## Ti8MnWCo2 (C2/m), +1.5% shear strain between [100] and [010]
HISS+SOC results
theoretical band gap: 0.00 eV

## MgZrPt4Ga2 (Amm2), +3% (001) biaxial strain
r2SCAN+rVV10 results
theoretical band gap: 0.00 eV

## Pb2ZnGe2O7 (P-421m), lattice parameters set to Ca2ZnGe2O7 values
MS2 results
theoretical band gap: 2.12 eV

## CaMg5ZnCu (C2/m)
hybrid DFT (HSE06) results
theoretical band gap: 0.00 eV

## niobium disulphide (R-3m), (0001) biaxial strain, ε_∥ = +2.4%, ε_⊥ = 0
HSE12s results
theoretical band gap: 0.00 eV
experiment: unstrained NbS2 (P63/mmc): band gap = 0 eV (a metal, no gap)

## AgScSe2 (P3m1), lattice parameters set to AgAlSe2 values
DFT (r2SCAN) results
theoretical band gap: 0.93 eV

## barium metasilicate (P212121)
SCAN0 results
theoretical band gap: 7.39 eV

## AlIn2N2P (P3m1)
DFT (r2SCAN) results
theoretical band gap: 0.00 eV

## Ge2MnReO6 (Fm-3m)
DFT (PBEsol) results
remark: doubtful
theoretical band gap: 0.00 eV

## KLiNb2S6 (R3)
hybrid DFT (HSE06) results
theoretical band gap: 1.87 eV

## K2NaLaF6 (I4/m)
DFT (PBEsol) results
theoretical band gap: 6.17 eV

## cobalt phosphosulfide (P213)
CAM-B3LYP results
theoretical band gap: 4.77 eV
experiment: CoPS (pyrite-type derivative, tetragonal): band gap = 0.4 eV (298 K)

## RbHg2GaTe4 (I222)
DSH results
theoretical band gap: 2.06 eV

## Sc3CoGa3Ge2 (P-62m), -0.75% uniaxial strain along [1-100]
DFT-LDA results
theoretical band gap: 0.00 eV

## C6H14Se5 (C2), at 3 gigapascals
DFT (r2SCAN) results
theoretical band gap: 3.06 eV

## CaV2O6 (P-31m)
r2SCAN+rVV10 results
theoretical band gap: 2.08 eV

## In5GaP3Sb3 (P3m1), +2.4% uniaxial strain along [0001]
HSE12s results
theoretical band gap: 0.00 eV

## TiZr3SSe7 (P3m1), +1.2% (0001) biaxial strain
HSEsol results
theoretical band gap: 0.78 eV

## Ta3Co2Mo4 (P-3m1), lattice parameters set to Ta3W2Mo4 values
hybrid DFT (HSE06) results
theoretical band gap: 0.00 eV

## YIrAl (P-62m)
DFT (PBEsol) results
theoretical band gap: 0.00 eV

## PtAg3 (I4/mmm)
r2SCAN+SOC results
theoretical band gap: 0.00 eV

## Au2AsPS8 (P-4)
hybrid DFT (HSE06) results
theoretical band gap: 1.38 eV

## Mg5ZnS4TeSe (Pm)
hybrid DFT (HSE06) results
theoretical band gap: 2.39 eV

## Rb3CoH6 (Fm-3m)
mBEEF results
theoretical band gap: 2.96 eV

## GaAl3P3As (Pm)
DD-r2SCANH results
theoretical band gap: 2.21 eV

## ZrNb6C2N5 (Imm2)
TM results
theoretical band gap: 0.00 eV

## ZrMo2Se4Te2 (Cm)
HISS+SOC results
theoretical band gap: 0.00 eV

## HfAuCuIn (F-43m)
DFT (PBEsol) results
theoretical band gap: 0.00 eV

## AsS2 (P63/mmc)
HSE12s results
theoretical band gap: 0.00 eV

## CaLaGdCu6 (P63/mmc)
hybrid DFT (HSE06) results
theoretical band gap: 0.00 eV

## La4SnAsTe2 (P2/m), lattice parameters set to La4GeAsTe2 values
mBEEF results
theoretical band gap: 0.00 eV

## Au6GaBi (Pmm2)
hybrid DFT (HSE06) results
theoretical band gap: 0.00 eV